Compound & Symmetry & Case & observed & Theory & Volume [Å³ per atom] \\
\hline
trigonal Se & P3221 & -1.6% biaxial strain in the (10-10) plane & unstrained Se (P3121): volume = 26.10 Å³/atom (diffraction) & r2SCAN+D4 & 27 \\